Calculated properties

Formula, Symmetry, System, Functional, Remark, Result, expt.
Cd₂NF, I4₁/amd, -, PET-MAD-S 1.6 (machine-learned potential), without LO-TO splitting, top optical phonon 434 cm⁻¹, -
alpha-rhombohedral B, -, uniaxial [112̄0] strain of +1.5%, DFT-r2SCAN, -, volume 7.3 Å³ per atom, unstrained B (R-3m): volume 7.32 Å³/atom (diffraction)
Sr₄CdO₅, I4/mmm, -, DFT-r2SCAN, doubtful, hole mass (harmonic mean over directions) 2.631 m_e, -
Li₃PO₄, P3̄m1, -, SG4, -, mean electron mass 0.66 electron masses, -
GaAl₂P₂Sb, I4̄m2, -, DFT-PBEsol, -, energy of formation -0.30 eV per atom, -
Zr3NiO, Cmcm, -, DFT-HSE06, -, density of states within about 0.4 eV of the Fermi level 0.475 states/eV per atom, -
ordered Sr₀.₅Ca₀.₅S, R3̄m, -, r²SCAN-L, -, calculated smallest direct gap 3.287 eV, -
CaZr₂Co₂, I4/mmm, -, PBEsol+DMFT, -, largest lasting moment of a d shell in the paramagnet 0.092 μB; largest instantaneous moment of a d shell 1.424 μB; mass enhancement of the quasiparticles 1.110, -
Hg₂SiSeS₃, P1, -, DFT-PBEsol, -, bulk modulus 36 GPa, -
CuAu-ordered GaAlN2, P-4m2, -, DFT-PBEsol, -, hole mass (harmonic mean over directions) 0.521 m_e, -
chalcopyrite ZnSnN₂, -, -0.5% equibiaxial strain in (001), DFT-r2SCAN, -, volume 13.4 Å³ per atom, -
Ca2LaAgF8, I4/mmm, -, DFT-PBEsol, -, lowest optical phonon at the zone centre (negative if imaginary) 87.69 cm⁻¹; mean electronic relative permittivity 2.587; long-wavelength refractive index (mean over directions) 1.608; birefringence (extraordinary less ordinary index) 0.001, -